Simulation summary

| crystal | symmetry | system | method | result | expt. |
|---|---|---|---|---|---|
| LiPbF3 | R3c | - | r2SCAN+rVV10 | computed band gap 4.72 eV | - |
| O5 V4 | I4/m | - | r²SCAN | density 5.26 g/cm³; energy above competing phases 1 meV/atom; cohesive energy 6.15 eV/atom | - |
| rhombohedral gadolinium oxyfluoride | - | - | HSE06 | energy of formation -3.94 eV/atom | formation enthalpy -1201 kJ/mol (powder, 298 K, oxide melt drop solution calorimetry) |
| ordered RbAlSe1.5S0.5 | C2/c | - | HSEsol | computed band gap 3.46 eV | - |
| B1 F5 H3 P1 | P-1 | - | r2SCAN+D4 | energy of formation -1.93 eV/atom | - |
| LiAgSe | P1 | - | r²SCAN | energy of formation -0.77 eV/atom | - |
| I3 In1 Sn1 | R3c | - | r²SCAN | computed band gap 1.46 eV | - |
| LiCoPO4 (lithium cobalt phosphate) | Cmcm | - | r2SCANh | energy of formation -2.28 eV/atom | - |
| Ag1 Bi1 Se3 Sn1 | P3m1 | element: Ag | PBEsol, harmonic | lowest optical phonon at Γ (negative if imaginary) by PBEsol 53 cm⁻¹; highest phonon at Γ without the LO shift by PBEsol 166 cm⁻¹; lowest phonon among the waves that double the cell (negative if imaginary) by PBEsol 19 cm⁻¹; most imaginary phonon (negative, or 0 if there is none) by PBEsol 0 cm⁻¹; top of the phonon spectrum by PBEsol 166 cm⁻¹; mean phonon frequency by PBEsol 92 cm⁻¹ | - |
| Na1 Nd1 Se2 | R-3m | - | r2SCAN+rVV10 | energy of formation -1.96 eV/atom | - |
| alpha-cesium chloride | Pm-3m | - | r²SCAN | bulk modulus 18 GPa | bulk modulus 18.2 GPa (CsCl type, 300 K, adiabatic) |
| W2Re3Co3B4 | Pm | - | r²SCAN | density 15.12 g/cm³; energy above competing phases 162 meV/atom; cohesive energy 6.61 eV/atom; states at Fermi level 0.55 per eV per atom | - |
| beta-PbO2 | P42/mnm | - | r2SCAN+rVV10 | net moment 0.00 μB/atom | - |
| Ag2 Fe1 O4 Zn1 | P2/m | - | r²SCAN | energy of formation -1.02 eV/atom | - |
| PbSb2O6-type calcium metaantimonate | P-31m | - | GGA-PBE | density 5.03 g/cm³; energy above competing phases -102 meV/atom; cohesive energy 4.74 eV/atom | - |
| Gd1 Pd1 | Pm-3m | - | r²SCAN | shear modulus 29 GPa; Young's modulus 78 GPa | - |